Computed values

FePd7 (Fm-3m), +1.5% biaxial strain in the (110) plane
functional: r2SCAN
volume: 14.9 Å³ per atom

Mn2Co3Ge (P-3m1)
functional: MACE-MPA-0 (machine-learned potential)
volume: 11.8 Å³ per atom

Pb3Be2S5 (I4/mmm)
functional: HSE06
volume: 22.7 Å³ per atom

TaPtS4 (P2/m), at 1 GPa
functional: optB88-vdW
volume: 19.6 Å³ per atom

C3H5Br5NNb (Pna21)
functional: r²SCAN+rVV10
volume: 19.2 Å³ per atom

InGa5Te3Se3 (Cm), at 0.5 GPa
functional: PET-OMat-S+D3(BJ) (machine-learned potential)
volume: 27.3 Å³ per atom

Ge3SnSe2Te2 (P4mm), +0.8% uniaxial strain along [110]
functional: PBEsol
volume: 25.4 Å³ per atom

SrCl2 (P63/mmc)
functional: vdW-DF3-opt2
volume: 24.2 Å³ per atom
measured: SrCl2 (Fm-3m): volume 28.23 Å³/atom (diffraction)

CdSr2O3 (C2/m)
functional: HSE06
volume: 15.6 Å³ per atom

HfTa2W8 (C2/m), +0.75% uniaxial strain along [001]
functional: PBEsol
volume: 16.3 Å³ per atom

In3AlSb4 (Amm2)
functional: r2SCAN
volume: 33.7 Å³ per atom

TlAuSe (P4/nmm)
functional: LDA
volume: 22.7 Å³ per atom

GeSiO4 (P-421m)
functional: SCAN
volume: 8.6 Å³ per atom

Zn2Gd (Fd-3m), -1% uniaxial strain along [110]
functional: PET-OMat-S (machine-learned potential)
volume: 19.5 Å³ per atom

BeHgZn3Se5 (C2), Imm2 order with 40% unlike pairs
functional: HSE06
volume: 22.9 Å³ per atom

LuAl2 (P6/mmm)
functional: r2SCAN
volume: 19.5 Å³ per atom

Y2Fe2In (Cmmm), +1.6% biaxial strain in the (010) plane
functional: HSE06
volume: 21.0 Å³ per atom

TiCrIrZn (F-43m), -2% uniaxial strain along [001]
functional: PET-OMat-S (machine-learned potential)
volume: 14.3 Å³ per atom

Sr3NiN2O (P4/mmm), -0.75% biaxial strain in the (001) plane
functional: PBEsol
volume: 17.3 Å³ per atom

C7H5N (Pc)
functional: PET-MAD-S 1.6+D3(BJ) (machine-learned potential)
volume: 10.5 Å³ per atom
measured: volume 10.72 Å³/atom (135 K, diffraction)

LuWF6 (Fm-3m)
functional: PET-MAD-S 1.6 (machine-learned potential)
volume: 18.1 Å³ per atom

Hf2Pt6C (Fm-3m)
functional: vdW-DF3-opt2
volume: 15.5 Å³ per atom

Cd2HgS2Te (Cm), at 1 GPa
functional: Stillinger-Weber (force field)
volume: 27.1 Å³ per atom

C2H6N10O2 (P-1), +2% biaxial strain in the (001) plane
functional: r²SCAN+D4
volume: 9.1 Å³ per atom
measured: unstrained C2H6N10O2 (P-1): volume 8.73 Å³/atom (153 K, diffraction)